Simulation summary

compound & space group & theory & mean atomic volume [Å³ per atom] & observed \\
\hline
Mg$_{2}$Ag$_{7}$InSb$_{2}$ & Cmmm & r²SCAN & 19.9 & - \\
MgAg$_{8}$Ga$_{2}$ & C2/m & r²SCAN & 17.1 & - \\
CoPtGe2 & Pmc21 & r²SCAN & 14.6 & - \\
K$_{2}$TlSmI$_{6}$ & R3 & r2SCAN+rVV10 & 46.3 & - \\
CuScSb$_{2}$S$_{5}$ & Cmc2$_{1}$ & r2SCAN+rVV10 & 22.0 & - \\
Mg3Pd12Au & P4/mmm & r²SCAN & 15.2 & - \\
Na2MoReO6 & P21/c & r2SCAN+U & 11.4 & - \\
NaTlPuF$_{6}$ & P$\bar{3}$1c & r2SCAN+U & 19.9 & - \\
Zr$_{5}$NbN$_{6}$ & C2/m & r²SCAN & 11.8 & - \\
Fe$_{2}$NbGe & Fm$\bar{3}$m & r²SCAN & 13.2 & - \\
Sc$_{3}$Sn$_{5}$ & Fddd & r²SCAN & 24.6 & - \\
RaAl2Se4 & I422 & r2SCAN+rVV10 & 29.8 & - \\
PdAuIn2 & P-3m1 & r²SCAN & 21.3 & - \\
Ca$_{5}$La & Amm2 & r²SCAN & 42.3 & - \\
PtHg4Cl2 & I4/mmm & r2SCAN+rVV10 & 28.4 & - \\
Pt$_{6}$Cu$_{2}$B & Fm$\bar{3}$m & r²SCAN & 14.1 & - \\
Ta$_{5}$Nb$_{4}$Au & P4/mmm & r²SCAN & 17.9 & - \\
Sr$_{2}$Ni$_{3}$RhSn$_{4}$ & P$\bar{4}$m2 & r²SCAN & 21.1 & - \\
Rb$_{2}$KSnBr$_{5}$ & Cmc2$_{1}$ & r2SCAN+rVV10 & 35.0 & - \\
LiFeMo2O8 & P-1 & r2SCAN+U & 13.3 & volume 13.14 Å³/atom (173 K, diffraction) \\
Ba2HgS5 & Pnma & r2SCAN+rVV10 & 27.4 & volume 27.67 Å³/atom (293 K, diffraction) \\
Mn4Co3Rh & I4/mmm & r²SCAN & 12.1 & - \\
CaSnS3 & Pnma & r²SCAN & 21.7 & - \\
AgZn$_{6}$Ga$_{12}$ & R$\bar{3}$ & r²SCAN & 17.6 & - \\